orthorhombic Fe₂S₂ClI (Pmm2); HSE06; highest spin moment of any atom: 1.157 μ_B
Co4Rh (I4/m), at 16 GPa; LDA; near-Fermi-level density of states (DOS, window half-width ≈ 0.2 eV): 1.749 states/eV per atom; spin polarisation of the electronic states near the Fermi level: 13.65 %; highest spin moment of any atom: 0.667 μ_B
MgAg2SnSe4 (I-42m), -0.75% biaxial strain in the (110) plane; mBJ; calculated Eg (direct): 0.957 eV
tetragonal HfTa₂Zn₃ (P4/mmm); PET-OMat-S (machine-learned potential); lowest optical-branch frequency at the BZ center (negative for an imaginary mode): 81.03 cm^-1
PbCdSSe (P2/m); PET-OMAD-S (machine-learned potential) (remark: without LO-TO splitting); highest phonon wavenumber at q = 0 (without LO–TO splitting): 229 cm^-1
cubic Sc₂RuCu (Fm-3m); rSCAN (remark: doubtful: it includes the strain energy of another functional's geometry); formation energy from the elements: -0.5 eV per atom
Rh2O3(II)-type Fe₂O₃ (Pbcn), -1.5% biaxial strain in the (100) plane; r2SCAN; cell volume per atom: 10 Å³/atom [lab value: unstrained Fe2O3 (R-3c): volume = 10.06 Å³/atom (diffraction)]
Ca2PbO3 (P-3m1); r2SCAN (remark: doubtful); me*: 1.02 m_0
monoclinic VReSe₄ (Cm), at 4 GPa; optB86b-vdW; near-Fermi-level density of states (DOS, window half-width ≈ 0.2 eV): 0.388 states/eV per atom
trigonal Nb₂WSi₃C₆ (P3m1), +4.5% shear strain between [11-20] and [0001]; r2SCAN; near-Fermi-level density of states (DOS, window half-width ≈ 0.4 eV): 0.365 states/eV per atom; strain-induced change in total energy: 4.425 meV per atom; shear stress τ: 2.539 GPa
trigonal Ga₃PAsSb (P3m1); PBEsol; formation energy from the elements: -0.2 eV per atom
rhombohedral Sr₃BiO₆ (R-3), -1% uniaxial strain along [0001]; LDA; cell volume per atom: 16 Å³/atom
monoclinic Sn₃Cd₃S₂Te₄ (Pm); PBEsol; near-Fermi-level density of states (DOS, window half-width ≈ 0.4 eV): 0.191 states/eV per atom
tetragonal Sc₃B₂N₅ (I-4m2); B3PW91; calculated Eg (direct): 2.264 eV
Ti3SiO (Cmcm); r2SCAN; near-Fermi-level density of states (DOS, window half-width ≈ 0.2 eV): 0.400 states/eV per atom
VMoB2 (Cc); PBEsol; near-Fermi-level density of states (DOS, window half-width ≈ 0.4 eV): 0.451 states/eV per atom; relative energy vs. Amm2 ordering: 14.16 meV per atom
triclinic In₄Hf₂WO₁₂ (P1); LDA; near-Fermi-level density of states (DOS, window half-width ≈ 0.4 eV): 0.277 states/eV per atom
monoclinic Ag₅BiO₅ (C2/m); r2SCAN; cell volume per atom: 15 Å³/atom
Bi4SeSTe4 (Pm); HSE06+D3; calculated bandgap: 1.0 eV
α-PbO2-type GeO₂, -3% biaxial strain in the (010) plane; LDA; cell volume per atom: 9 Å³/atom [lab value: unstrained GeO2 (P42/mnm): volume = 9.26 Å³/atom (diffraction)]
orthorhombic SrSnO₃ (Imma), +3.6% uniaxial strain along [010]; PBEsol+D3(BJ) (remark: doubtful); hole effective mass (harmonic mean over directions): 1.775 m_0
triclinic C₆H₂₂Br₄N₂Sn (P-1); r2SCAN+D3(BJ); calculated bandgap: 4.5 eV
orthorhombic CaLi₄P₂ (Cmmm); rev-vdW-DF2; formation energy from the elements: -0.6 eV per atom
Mn3Co4Ge (Cmmm); BEEF-vdW; near-Fermi-level density of states (DOS, window half-width ≈ 0.4 eV): 0.636 states/eV per atom; spin polarisation of the electronic states near the Fermi level: 68.90 %; highest spin moment of any atom: 3.032 μ_B
orthorhombic ZnSiO₃ (Ibam), -2% uniaxial strain along [001]; MS1; cell volume per atom: 14 Å³/atom [lab value: unstrained ZnSiO3 (C2/c): volume = 11.05 Å³/atom (diffraction)]
Ga2AlAs3 (Cm); r2SCAN; me*: 0.08 m_0
orthorhombic ScB₂ (Cmcm); r2SCAN; near-Fermi-level density of states (DOS, window half-width ≈ 0.2 eV): 0.456 states/eV per atom
Nb4Ru5Ag (C2/m); HSE06; calculated bandgap: 0.0 eV
trigonal TiRuNi₂Si₅ (P3m1); MS2 (remark: doubtful: it includes the strain energy of another functional's geometry); formation energy from the elements: -0.3 eV per atom
orthorhombic GaBN₂ (Pmma); LDA; me*: 0.55 m_0
rhombohedral Ba₃Bi₂ (R-3c); r2SCAN; me*: 0.19 m_0
orthorhombic Cs₄AuH₃ (Fmmm); PBEsol; formation energy from the elements: -0.2 eV per atom